| Formula | Space group | experiment | Theory | Remark | Result |
|---|---|---|---|---|---|
| I-Cu2WS4 | I-42m | - | r2SCAN | - | calculated minimum direct band gap 2.03 eV |
| perovskite SrBiO3 | - | volume 15.38 Å³/atom (diffraction) | HSE06 | - | volume per atom 15.4 A^3/atom |
| monoclinic BaSn3S4 | Pm, #6 | - | r2SCAN+rVV10 | - | E_f -1.00 eV per atom |
| Sr2CrN3 | P-1 | - | r2SCAN | - | magnetic moment per atom 0.00 Bohr magnetons per atom |
| LiGeBr3 | R3c | - | HSE06 | - | calculated band-gap energy 3.51 eV |
| Cd2VO4 | P42/ncm | - | r2SCAN+U | - | volume per atom 11.9 A^3/atom |
| monoclinic Na5Fe3O8 | C2/m, #12 | - | r2SCAN+U | - | calculated band-gap energy 0.21 eV |
| tetragonal CeOs2B2C | I4/mmm, #139 | - | r2SCAN | - | E_f -0.33 eV per atom |
| orthorhombic BiNbSe2Br5 | F222, #22 | - | r2SCAN+D4 | - | volume per atom 41.2 A^3/atom |
| Gd3Ru | Pnma | - | r2SCAN | the magnetic order is undecided | site magnetic moment (max.) 7.19 μB; magnetic polarization J 2.41 T; modulus of the electron spin polarization P(EF) 2 %; E(lowest non-FM order) − E(FM) 3 meV per magnetic atom |
| monoclinic CaMoO3(SeO3) | P21, #4 | - | r2SCAN+rVV10 | - | E_f -2.06 eV per atom |
| orthorhombic BaLu2ZnO5 | Imm2, #44 | - | r2SCANh | - | magnetic moment per atom 0.00 Bohr magnetons per atom |